First-principles data

barium germanate (space group P2$_{1}$2$_{1}$2$_{1}$) by GGA-PBEsol => formation energy -2.39 eV/atom
3R-MoSSe (space group R3m), -2% biaxial strain in the (0001) plane by DFT-LDA => calculated band gap 0.68 eV [measured: MoSSe (P3m1): optical gap 1.68 eV (film, 1 layer, photoluminescence)]
cubic barium titanate (space group Pm$\bar{3}$m) by GW (G₀W₀@PBE) => calculated band gap 3.06 eV [measured: band gap 3.41 eV (thermal gap from high-temperature equilibrium conductivity (above 600 C), conductivity minimum vs PO2)]
calcite-type scandium borate, shear strain of +2.4% between the [0001] and [1$\bar{1}$00] directions by GGA-PBEsol => mean electronic relative permittivity 3.955, long-wavelength refractive index (mean over directions) 1.989 [measured: unstrained ScBO3 (R-3c): refractive index 1.872 (at 589 nm, greatest principal value, handbook value in mineralogists' notation)]
BaCoAgIn$_{2}$ (space group I4mm) by SevenNet-0 (machine-learned potential) => lowest optical phonon at the zone centre (negative if imaginary) 52.79 cm⁻¹
vanadium dioxide(R), +1% equibiaxial strain in (001), other strain components zero by PET-OMAD-S (machine-learned potential) => energy relative to the unstrained cell 3.172 meV/atom, mean in-plane stress, positive in tension 5.218 GPa
CdInAlO$_{4}$ (space group R3m), ε = -1.5% along [0001], all other strain components zero by GGA-PBEsol => energy relative to the unstrained cell 2.547 meV/atom, uniaxial stress, positive in tension -4.494 GPa
calcium digermanide (space group P$\bar{3}$m1) by DFT-LDA => formation energy -0.52 eV/atom
In$_{2}$ScAlN$_{4}$ (space group Cm), ε = +2% along [100], all other strain components zero by r2SCAN meta-GGA => electron effective mass 0.20 m_e
Pb2InVO6 (space group P4/mmm) by PET-MAD-S 1.6 (machine-learned potential) => shear modulus (Hill average) 45.60 GPa, Young's modulus (Hill average) 124.8 GPa, elastic constant C11 257.5 GPa, elastic constant C12 118.8 GPa, elastic constant C13 102.0 GPa, elastic constant C33 264.2 GPa
h-boron nitride by HSE06 hybrid DFT => calculated smallest direct gap 4.847 eV [measured: BN (hexagonal (h-BN), P63/mmc): smallest direct gap 6.45 eV (film, doped, 300 K, photocurrent excitation spectroscopy)]
TaSiC$_{2}$ (space group P6$_{3}$mc) by PET-OMat-S (machine-learned potential) => elastic constant C44 43.85 GPa, Poisson's ratio (Hill average) 0.311, longitudinal speed of sound in a polycrystal 6.197 km/s, transverse speed of sound in a polycrystal 3.244 km/s, elastic Debye temperature 466.8 K
Al2NP (space group R3m), +1.6% uniaxial strain along [1-100] by r2SCAN meta-GGA => lowest optical phonon at the zone centre (negative if imaginary) 162.1 cm⁻¹
ZrVN$_{2}$ (space group P$\bar{3}$m1), under biaxial strain of -3% in the (0001) plane by GGA-PBEsol => volume 9.9 Å³/atom
CuTlAl (space group Fmmm) by DFT-LDA => volume 18.8 Å³/atom
SnTi$_{3}$C$_{2}$Ge$_{2}$ (space group P3m1) by GGA-PBE => density of states within about 0.2 eV of the Fermi level 0.500 states/eV per atom
Ce$_{2}$Ru$_{3}$Pt$_{3}$B$_{4}$ (space group P6/mmm) by PET-OMat-S (machine-learned potential) => volume 13.9 Å³/atom
Ge$_{2}$BiSb$_{3}$S$_{8}$ (space group Cm) by rev-vdW-DF2 => density 4.916 g/cm³, mean distance to the nearest neighbour 2.652 Å, lattice constant a 25.27 Å, lattice constant b 3.888 Å, lattice constant c 6.736 Å, β of the conventional cell 95.05 °
TiMoCo$_{6}$ (space group P$\bar{6}$m2), under biaxial strain of +2.4% in the (0001) plane by GGA-PBEsol => volume 11.4 Å³/atom
tetranickel nitride (space group Pm$\bar{3}$m) by GGA-PBEsol => volume 9.9 Å³/atom
NaFeAsO4 (space group Pnma) by GGA-PBE (remark: not the ground state) => magnetic moment 0.57 μB/atom
MoCrNi2 (space group P4/mmm), -1.2% biaxial strain in the (001) plane by GGA-PBE (remark: doubtful) => strain normal to the (001) plane 1.277 %
SnHg$_{2}$SeTe$_{2}$ (space group P3m1) by rev-vdW-DF2 => formation energy -0.17 eV/atom
PbSi$_{3}$C$_{4}$ (space group P3m1) by GGA-PBE => elastic constant C13 52.62 GPa, elastic constant C33 421.7 GPa, elastic constant C44 102.9 GPa